First-principles data

zinc-blende InAs in F-43m, P on As's site | HSE (remark: this method missed its lab check) | sole stable charge state 0.00 e
InAl7N8 in Cm, Cr on In's site, an ordered alloy | DD-RSH-CAM (remark: this method missed its lab check on levels) | spectral width of the emission at T = 300 K (e⁻ capture, initial q = +1) 0.75 eV
Lu-substituted AlN in the layered hexagonal phase, kept flat, with Lu at 33.3% cation-site occupancy, -3% biaxial strain relative to the wurtzite phase's (0001) plane, one Al$_{32}$Lu$_{16}$N$_{48}$ SQS cell | GGA-PBEsol (remark: not checked against measurements) | energy difference from the wurtzite film, E − E$_{film}$(wurtzite) 494.8 meV per formula unit
amorphous SiO2 with 4.1 OH per nm², reaction O-H* + O-WCl4* → (O)2WCl3* + HCl (later ligand exchange; following O-H* + WCl5 → O-WCl4* + HCl; the grafted W is bonded to one O and one OH of the surface), 1.45 nm² cell | HSE06-D3(BJ)//r²SCAN+rVV10 with a ωB97M-V cluster correction (remark: not checked against measurements; one patch of a glass that a learned potential made) | ΔE$_{rxn}$ (separated products) 0.97 eV | reaction energy ΔE before by-product desorption, products adsorbed 0.63 eV | ΔE$_{des}$ of the gaseous product 0.34 eV
clean surface of amorphous InGaZnO$_{4}$, etch step CH3F(g) → CH3 (on 1 O) + F (on 1 In and 1 Zn) (CH3F breaking its C-F bond), simulation cell with a 1.16 nm² cross-section parallel to the surface | RPBE//r²SCAN+rVV10 (remark: not checked against measurements; one patch of a glass that a learned potential made) | activation energy E$_{a}$, referenced to the adsorbed state 1.95 eV | transition state energy with respect to the separated reactants 1.70 eV | reverse reaction barrier 1.63 eV
D022 Al$_{3}$Ta | rev-vdW-DF2 | atomic volume 16 Å3/atom [experiment: volume = 15.75 Å³/atom (293 K, diffraction)]
gas-phase reaction SeH(NiPr2) → SeH + NiPr2 | CCSD(T)//PBE0-D3(BJ) (remark: not checked against measurements) | bond dissociation enthalpy (BDE) at 298 K 193.1 kJ/mol
phosphosilicate glass (PSG) with P:Si = 1:8 (Si$_{32}$P$_{4}$O$_{74}$ model), reaction Si-O + HCl → Si-Cl + H-O of one molecule with one Si-O bond, one site chosen for a low-lying TS, d(Si–O) = 1.63 Å, ∠Si–O–Si = 137°, 4 O on the attacked Si, 2 Si on the leaving O | r²SCAN on r²SCAN+rVV10 geometries (remark: not checked against measurements; the glass is a bond-switching model) | initial-state energy (molecule next to the bond) referenced to the free gas and the bare glass -0.17 eV
gaseous Ru(PF3)2, name: bis(trifluorophosphine)ruthenium | ωB97X-D3(BJ) (remark: a ground state's spin is unsure) | ZPE correction 0.572 eV
bare Mo(110), reaction [C5H4N]* + Ru(EtCp)2 → EtCp* + [C5H4N]Ru(EtCp)* (Ru(EtCp)2 = bis(ethylcyclopentadienyl)ruthenium) at a full inhibitor layer of pyridine (bound by pyridine → C5H4N* + ½ H2; 4.6 per nm²), less one molecule per cell,, 1.54 nm² cell | rev-vdW-DF2//r²SCAN+rVV10 (remark: not checked against measurements; from a constrained structure, not a true saddle) | E$_{TS}$ relative to the separated reactants 3.04 eV | activation energy E$_{a}$ referenced to the adsorbed state 3.84 eV
gas-phase dissociative electron attachment e⁻ + Zr(MeCp)Me(OMe) → Zr(MeCp)Me⁻ + OCH3 | PBE0-D3(BJ)//ωB97X-D3(BJ) (remark: not checked against measurements; a ground state's spin is unsure) | thermodynamic threshold (T = 0 K) 4.41 eV
LaF$_{3}$ (0001) surface, reaction La(CH3)3* → La vacancy + La(CH3)3(g) at a top La atom (originally bonded to 9 F), simulation cell with a 1.33 nm² cross-section parallel to the surface | r²SCAN+rVV10 (remark: not checked against measurements) | E$_{des}$(etch product) 5.27 eV
the reaction CH2CHCHC* → CHCHCHC* + H* on Si-terminated TiSi(210) (axes b < c < a) | RPBE//rev-vdW-DF2 | E$_{TS}$ − E$_{IS}$, with the adsorbed reactant as initial state 0.92 eV
tetragonal Al$_{3}$Os$_{2}$ in I4/mmm, tetragonal, off-center N on the Os site | RPBE + defect scattering theory (remark: not checked against measurements; spin-orbit coupling would change it) | orientationally averaged specific residual resistivity (dilute limit) 65.0 μΩ cm per at.%
amorphous phase of In-Ga-Zn-O with 2:1:1 cation stoichiometry, H atom (neighbours Zn at 1.70 Å (which has 4 O), In at 1.82 Å (5 O); nearest O at 2.62 and 2.65 Å) at an O vacancy holding one H (charge +1; as H on metal; the missing O was bonded to 1 In, 1 Ga and 2 Zn; nearest metals In at 1.9 Å, Zn at 2.0 Å, Zn at 2.1 Å, Ga at 2.2 Å and Ga at 3.6 Å) | HSE06 on r²SCAN geometries (remark: such values missed their lab check, which had only other elements; a learned potential made the glass) | nuclear quadrupole coupling constant C_Q of ²H 0.087 MHz | asymmetry parameter of the nuclear quadrupole interaction 0.02
OH-terminated amorphous Al$_{2}$O$_{3}$ (7.2 OH nm⁻²), inhibitor layer of bis(dimethylamino)dimethylsilane (bound by SiMe2(NMe2)2 + H* → SiC4H12N* + C2H7N), cell footprint 1.11 nm² | optB88-vdW//r²SCAN+rVV10 (remark: r2SCAN+rVV10 missed its lab check on layers' densities and losses; one patch of a glass that a learned potential made; the slab has a lower form) | reaction energy per newly adsorbed molecule as the surface density rises from 0 to 0.9 molecules/nm² -1.39 eV